First-principles data

Within vdW-DF-cx, La2Ni3Ge in R-3m is found to have a calculated E_gap of 0.0 eV.
Measurements on LaSeF (P4/nmm) find a band gap of 2.2 eV. Within LDA, PbFCl-type LaSeF in P4/nmm is found to have a calculated E_gap of 1.1 eV.